Simulation summary

1. CaYRh4 [#216]: DFT (PBE) formation energy per atom -0.59 eV/atom
2. AuSn3Sb6 [R-3m]: r2SCAN meta-GGA flat-surface absorptance averaged over the solar spectrum 13 %, localized surface plasmon resonance quality factor −ε1/ε2 at 633 nm 2.03, reflectance at 633 nm 87 %, daylight transmittance at a film thickness of 10 nm 15 %, polarization-dependent reflectance difference (633 nm) 2 points, average interband ε2 from 800 to 2500 nm 95.5
3. Na2Li2Cu2Se3 [Immm]: HSE06 hybrid DFT theoretical Eg^dir 1.61 eV, ρ 4.22 g/cm³, energy above the convex hull of competing phases 17 meV per atom
4. gallium(III) phosphate [#20]: r2SCAN meta-GGA electronic contribution to the dielectric constant 2.54 [experiment: GaPO4 (P3121): electronic permittivity 2.57 (optical)]
5. chromium orthoniobate [#65]: r2SCAN meta-GGA maximum local magnetic moment 2.41 μ_B, volume magnetization μ0M 0.00 T, energetic preference for ferromagnetism over the lowest-lying alternative ordering -4.7 meV per magnetic atom
6. Lu2CuAuSe4 [#156]: HSE06 hybrid DFT net magnetic moment μ 0.00 Bohr magnetons per atom
7. TlSbP2S6 [P21]: G0W0@r²SCAN (with r²SCAN's spin-orbit coupling added) theoretical G0W0+SOC direct band gap 3.03 eV, theoretical minimum direct gap minus fundamental gap from G0W0 with spin-orbit coupling 0.08 eV
8. La3Ir2C2Br2 [#71]: r²SCAN+rVV10 atomic volume 22.4 Å^3/atom
9. BaPtZn4 [#187]: r²SCAN+rVV10 net magnetic moment μ 0.00 Bohr magnetons per atom
10. NaSrHg2 [#225]: r2SCAN meta-GGA ρ 7.49 g/cm³, energy above the convex hull of competing phases 27 meV per atom, atomisation energy per atom 1.35 eV/atom, electronic density of states at the Fermi level N(EF) 0.81 per eV per atom
11. LiTlHfTe3 [Cmcm]: r2SCAN meta-GGA formation energy per atom -0.86 eV/atom
12. zircon-type yttrium orthoarsenate [#141]: HSE06 hybrid DFT theoretical Eg^dir 6.19 eV, ρ 4.82 g/cm³, energy above the convex hull of competing phases -177 meV per atom [experiment: density 4.866 g/cm³ (chernovite, single crystal, calculated from X-ray cell)]
13. KLi3Hg2 [#191]: r2SCAN meta-GGA formation energy per atom -0.23 eV/atom
14. Li2Al3Sn [#123]: r2SCAN meta-GGA ρ 3.30 g/cm³, energy above the convex hull of competing phases 97 meV per atom, atomisation energy per atom 2.98 eV/atom, electronic density of states at the Fermi level N(EF) 0.36 per eV per atom
15. Na3TmTl4 [Im-3m]: PBEsol, quasi-harmonic to first order average linear thermal expansion coefficient at 300 K (PBEsol) 25.2 ppm/°C, Grüneisen γ (PBEsol, 300 K) 1.58, (∂P/∂T)_V at 300 K from PBEsol 2.53 MPa/K
16. AuZn2 [Cmcm]: r2SCAN meta-GGA ρ 11.98 g/cm³, energy above the convex hull of competing phases 4 meV per atom, atomisation energy per atom 2.31 eV/atom, electronic density of states at the Fermi level N(EF) 0.24 per eV per atom
17. CaScPt2 [Fm-3m]: DFT (PBEsol) net magnetic moment μ 0.00 Bohr magnetons per atom
18. CsRh3S6 [#162]: r2SCAN meta-GGA formation energy per atom -0.66 eV/atom
19. KAgO [#67]: r2SCAN meta-GGA ρ 4.52 g/cm³, energy above the convex hull of competing phases 63 meV per atom, atomisation energy per atom 3.01 eV/atom [experiment: KAgO (tetragonal, I-4): density 4.01 g/cm³ (directly measured density)]
20. NaAsTe2 [#15]: HSE06 hybrid DFT net magnetic moment μ 0.00 Bohr magnetons per atom
21. SiNCl [#29]: r²SCAN+D4 ρ 2.45 g/cm³
22. ZnAl [#166]: r²SCAN, for the best-conducting or the mean polarisation lowest plasmon resonance energy (max-conductivity or avg. polarization) 14.44 eV
23. LuOs3B2 [#191]: r2SCAN meta-GGA ρ 16.20 g/cm³, energy above the convex hull of competing phases 90 meV per atom, atomisation energy per atom 7.21 eV/atom, electronic density of states at the Fermi level N(EF) 0.45 per eV per atom
24. CuSe [Pmmn]: r²SCAN+rVV10, from the optical spectrum Drude plasma frequency 5.19 eV
25. La2MgNi2 [#127]: r²SCAN, Reuss's bound at 300 K Reuss bulk modulus KR at 300 K (r2SCAN) 53.1 GPa
26. TlTaWO6 [Imma]: r2SCAN meta-GGA formation energy per atom -2.44 eV/atom
27. CoNiBeAl [#216]: a learned potential, which relaxed it where DFT didn't volume V from ML-potential-only geometry optimization 10.25 Å^3/atom, ΔEf (MLIP-only relaxation) -0.466 eV/atom, energy above the convex hull after relaxation with a machine-learned potential alone 65 meV per atom
28. Hg4As2ICl [Pmma]: r²SCAN+D4 net magnetic moment μ 0.00 Bohr magnetons per atom
29. TaB2PO8 [#146]: r²SCAN+rVV10 theoretical VBM–CBM gap 5.55 eV
30. ZrSiTe [P4/nmm]: r2SCAN meta-GGA atomic volume 23.1 Å^3/atom [experiment: volume 21.58 Å³/atom (diffraction)]
31. LaB2C4 [#63]: r2SCAN meta-GGA net magnetic moment μ 0.00 Bohr magnetons per atom
32. MgIrAl2 [#136]: r2SCAN meta-GGA formation energy per atom -0.64 eV/atom